tetragonal MnRh2Al3 [P4/mmm, no. 123] (biaxially strained by +2% in the (110) plane) was studied in DFT (r2SCAN), where its perpendicular strain ε⊥ along the (110) normal equals -1.243 %.
LaSe2 [C2/m] was studied in hybrid DFT (HSE06), where its theoretical bandgap equals 2.01 eV. Experimentally, LaSe2 (P21/c) has a band gap of 1.06 eV (film, optical transmission).